crystal; symmetry; case; method; remark; result; observed
Cs2Li3H5; C2/m; -; optB88-vdW; doubtful: it includes the strain energy of another functional's geometry; energy of formation -0.38 eV/atom; -
tetragonal AlMg2NaS4; I-42m; -1.2% biaxial strain parallel to (100); HSE; -; theoretical smallest direct gap 4.559 eV; -
TiRu2RhAl2; Cmmm; +1.2% uniaxial strain along [010]; r²SCAN; -; lowest optical phonon at the zone centre (negative if imaginary) 132.9 cm⁻¹; -
monoclinic ZnHg2Cd2Te5; Cm; -; r2SCAN+SOC; -; energy of formation -0.42 eV/atom; -
Li2AuAs; P63/mmc; -; vdW-DF3-opt1; -; density of states within about 0.2 eV of the Fermi level 0.071 states/eV per atom; -
tetragonal AlAuNb; I4mm; -; MS2; -; energy of formation -0.36 eV/atom; -
trigonal Al2GaPAs2; P3m1; -; GGA-PBEsol; -; "hole mass (harmonic mean over directions) 0.197 m_e; shear modulus (Hill average) 42.84 GPa; Young's modulus (Hill average) 108.2 GPa; elastic constant C11 141.7 GPa; elastic constant C12 48.07 GPa"; -
rhombohedral RbClF6; R-3m; -; GGA-PBEsol; without LO-TO splitting; top optical phonon 590 cm-1; -
InTi2N MAX phase; -; -; OFR2; -; energy of formation -1.23 eV/atom; -
monoclinic NbMoVS6; Cm; +2% equibiaxial strain in (001), other strain components zero; r2SCAN+D3(BJ); without LO-TO splitting; top optical phonon 411 cm-1; -
wolframite InTaO4; P2/c; +1% uniaxial strain along [010]; GGA-PBEsol; -; "lowest optical phonon at the zone centre (negative if imaginary) 104.4 cm⁻¹; mean electronic relative permittivity 4.954; long-wavelength refractive index (mean over directions) 2.226"; -
triclinic Zr2Cd3Cs2S8; P-1; -; DD-PBE0; -; theoretical smallest direct gap 4.098 eV; -
hexagonal CoMnGe; P6_3/mmc; uniaxial strain ε = -1.5% along [11-20]; r²SCAN; -; "lattice constant c 5.338 Å; density 8.160 g/cm³; mean distance to the nearest neighbour 2.445 Å; shortest distance from Co to its first shell of neighbours 2.332 Å; longest distance from Co to its first shell of neighbours 2.718 Å; mean transverse strain 0.484 %"; unstrained CoMnGe (P63/mmc): a = 4.067, c = 5.284 Å (neutron diffraction)
rhombohedral MoBr6; R-3; at a pressure of 8 GPa; r2SCAN+rVV10; -; "lattice constant a 5.887 Å; lattice constant c 16.21 Å; density 5.891 g/cm³; mean distance to the nearest neighbour 2.427 Å"; -
SnSbSe3; R-3; -; SevenNet-0+D3(BJ) (machine-learned potential); doubtful: it relaxed to a cell whose proportions differ from the given one's by over 8%; volume 26.5 Å³/atom; -
rhombohedral PbGe3O8; R-3; -; r²SCAN; doubtful: the cell and its end members may not have kept one structure; energy of mixing from PbO2 and GeO2 in the Pa-3 structure -24.88 meV/atom; -
thortveitite-type Co2As2O7; -; at a pressure of 15 GPa; HSE; doubtful: the cells may be in different spin or electronic states, so their differences needn't come from the stated change; theoretical band gap 3.66 eV; -
tetragonal ZnPb4TeSe4; I4/m; -; GFN1-xTB (tight binding); -; bulk modulus 69 GPa; -
tetragonal Nb3Mo5; P4/mmm; -; GGA-PBEsol; -; "lowest optical phonon at the zone centre (negative if imaginary) 71.94 cm⁻¹; resistivity from phonons at 300 K (in the basal plane) 3.773 μΩ cm; resistivity from phonons at 300 K (along c) 4.967 μΩ cm; electron-phonon coupling constant λ 0.209; electrons' mean free path at 300 K 21.46 nm"; -
Be2Si2Bi3Sb; C2; -; PET-OMAD-S (machine-learned potential); -; "shear modulus (Hill average) 28.95 GPa; Young's modulus (Hill average) 73.12 GPa; highest zone-centre vibration of the computed cell 481.6 cm⁻¹; energy of mixing from BeSiSb2 and BeSiBi2 in the I-42d structure 1.984 meV/atom; Poisson's ratio (Hill average) 0.263; longitudinal speed of sound in a polycrystal 3.703 km/s"; -
orthorhombic NbTaZr2Ge2; Immm; -; PET-OMat-S (machine-learned potential); without LO-TO splitting; top optical phonon 264 cm-1; -
rhombohedral SrBa2H3O3Br3; R3; uniaxial strain ε = +1% along [11-20]; GGA-PBEsol; -; theoretical smallest direct gap 4.081 eV; -
chalcopyrite SnZnN2; -; uniaxial strain ε = +2% along [001]; HSE; -; theoretical band gap 1.12 eV; -
trigonal PtRbO6Cl; P312; uniaxial strain ε = +1% along [0001]; GGA-PBEsol; -; static permittivity 9.3; -